When B1 Ga2 In2 N5 [Imm2, no. 44] is calculated with PBEsol, the lowest optical phonon at the zone centre (negative if imaginary) is -251.9 cm⁻¹.
When Al2 Ge1 Mn2 [P-3m1, no. 164] is calculated with PBEsol, the lowest optical phonon at the zone centre (negative if imaginary) is 49.52 cm⁻¹.
We ran HSE06 on Bi1 Ni1 Pd1 [P-62m, no. 189] (remark: doubtful) and found that its density of states within about 0.2 eV of the Fermi level is 0.294 states/eV per atom.
We ran optB88-vdW on WCoIr [Imm2] and found that its net magnetic moment is 0.3 μB per atom.
When C1 Ge1 O6 Sn1 [P312, no. 149] is calculated with revPBE0, the calculated smallest direct gap is 3.722 eV.
We ran MS2 on Ge1 Mo1 Si3 Ti1 [C2, no. 5] and found that its density of states within about 0.2 eV of the Fermi level is 0.353 states/eV per atom.
When Al1 Fe1 La2 O6 [I4/m, no. 87] is calculated with HISS (remark: not the ground state), the lowest optical phonon at the zone centre (negative if imaginary) is -74.18 cm⁻¹.
When C1 Si7 [Pmm2, no. 25] is calculated with PBEsol (remark: without LO-TO splitting), the highest zone-center phonon frequency is 698 cm⁻¹.
We ran DD-r2SCANH on wurtzite AlSb [P63mc, no. 186] (+1.5% (0001) biaxial strain, out-of-plane dimension fixed) and found that its calculated smallest direct gap is 1.524 eV. In the lab, unstrained AlSb (F-43m) shows a smallest direct gap of 2.3 eV.
When Al1 B2 N2 P1 [I-4m2, no. 119] (under 5 GPa) is calculated with DD-r2SCANH, the calculated band gap is 2.2 eV.
When Ag5 In1 [R32, no. 155] is calculated with PBEsol, the elastic constant C33 is 172.8 GPa, the elastic constant C44 is 24.15 GPa, the Drude plasma energy (mean over directions) is 7.402 eV, the Drude plasma energy (in the basal plane) is 7.155 eV, the Drude plasma energy (along c) is 7.871 eV and the resistivity times mean free path, ρλ (mean over directions) is 10.98 10⁻¹⁶ Ω m².
When Ti2TaAl3 [Cmmm] is calculated with PET-OMAD-S (machine-learned potential), the formation energy is -0.4 eV per atom.
When ZnAl2O4 spinel [Fd-3m] (-2.25% uniaxial strain along [111], other dimensions held) is calculated with r2SCAN, the lowest optical phonon at the zone centre (negative if imaginary) is 196.7 cm⁻¹, the mean electronic relative permittivity is 3.205, the long-wavelength refractive index (mean over directions) is 1.790 and the birefringence (extraordinary less ordinary index) is -0.012. Measurements on unstrained ZnAl2O4 (gahnite, Fd-3m) find a refractive index of 1.807 (at 589 nm).
When In2GaAl2P5 [I-4m2] (+1.5% shear strain between [110] and [001]) is calculated with r2SCAN+D3(BJ), the calculated band gap is 1.8 eV.
We ran SOGGA11 on Cd1 Zn1 Zr1 [P4/nmm, no. 129] and found that its density of states within about 0.4 eV of the Fermi level is 0.559 states/eV per atom.
We ran PET-OMat-S (machine-learned potential) on Ti6IrPd [I4/mmm] and found that its formation energy is -0.4 eV per atom.
We ran PBEsol on Be3 S3 Se1 Zn1 [P3m1, no. 156] and found that its elastic constant C13 is 40.89 GPa, its elastic constant C33 is 196.2 GPa, its elastic constant C44 is 42.61 GPa, its Poisson's ratio (Hill average) is 0.254, its longitudinal speed of sound in a polycrystal is 6.679 km/s and its transverse speed of sound in a polycrystal is 3.837 km/s.
When Al2Zr2Zn [I4/mmm] is calculated with PET-MAD-S 1.6 (machine-learned potential), the volume is 18 Å³ per atom.
We ran LAK on Y2InP [R-3m] and found that its volume is 27 Å³ per atom.
We ran PBEsol on orthorhombic SnS [Pnma, no. 62] (biaxial ε_∥ = -0.75%, (001) plane) (remark: doubtful: it relaxed to a cell whose proportions differ from the given one's by over 8%) and found that its energy relative to the unstrained cell is 0.548 meV/atom and its mean in-plane stress, positive in tension is -0.443 GPa.
When Mg5 P4 Sr1 [P-3m1, no. 164] is calculated with rMS-RPBEl, the hole mass (harmonic mean over directions) is 0.364 m_e.
We ran LDA on Bi1 O2 Y2 [I4/mmm, no. 139] (biaxial ε_∥ = +2.4%, (100) plane) and found that its density of states within about 0.2 eV of the Fermi level is 0.121 states/eV per atom and its mean in-plane stress, positive in tension is 2.734 GPa.
When zincblende InN (uniaxial strain ∥ [111]: -2.4%) is calculated with LDA, the calculated band gap is 0.0 eV. As measured, unstrained InN (zincblende, F-43m) has a band gap of 0.61 eV (direct).
When Mo1 P2 [Cmc21, no. 36] (biaxial ε_∥ = -2%, (100) plane) is calculated with vdW-DF3-opt1, the density of states within about 0.2 eV of the Fermi level is 0.184 states/eV per atom, the energy relative to the unstrained cell is 15.36 meV/atom and the mean in-plane stress, positive in tension is -8.470 GPa.
When antiferroelectric NaCN is calculated with r2SCAN, the formation energy is -0.4 eV per atom. In the lab, NaCN (Fm-3m) shows a formation enthalpy of -87.5 kJ/mol (298 K).
When As3 Cu1 Hf2 [P-4m2, no. 115] is calculated with PBEsol, the elastic constant C33 is 211.6 GPa, the elastic constant C44 is 33.66 GPa, the Poisson's ratio (Hill average) is 0.312, the longitudinal speed of sound in a polycrystal is 4.456 km/s, the transverse speed of sound in a polycrystal is 2.330 km/s and the elastic Debye temperature is 298.7 K.
We ran MACE-MPA-0 (machine-learned potential) on HgZn4Te5 [R3m] (+3% uniaxial strain along [1-100], other dimensions held) and found that its energy relative to the unstrained cell is 5.965 meV/atom and its uniaxial stress, positive in tension is 1.987 GPa.
When Au1 Cl1 Cs3 I2 Rb1 [Pm, no. 6] is calculated with r2SCAN, the mean electronic relative permittivity is 2.787 and the long-wavelength refractive index (mean over directions) is 1.669.
We ran rVV10 on Hf1 Se1 Te2 [P21/m, no. 11] and found that its density of states within about 0.4 eV of the Fermi level is 0.285 states/eV per atom, its shear modulus (Hill average) is 22.00 GPa, its Young's modulus (Hill average) is 55.68 GPa, its highest zone-centre vibration of the computed cell is 194.8 cm⁻¹, its energy of mixing from HfSe3 and HfTe3 in the P21/m structure is -3.048 meV/atom and its Poisson's ratio (Hill average) is 0.266.
We ran PBEsol+SOC on Zr2TaN3 [Immm] and found that its density of states within about 0.2 eV of the Fermi level is 0.360 states/eV per atom.
When Al1 Pd2 Zr1 [Immm, no. 71] is calculated with HSE03, the calculated band gap is 0.0 eV. In experiments on Al1 Pd2 Zr1 (Heusler, Fm-3m), the band gap is 0 eV (a metal, no gap).
When Al2 As1 P1 [P21/m, no. 11] is calculated with r2SCAN, the volume is 22 Å³ per atom.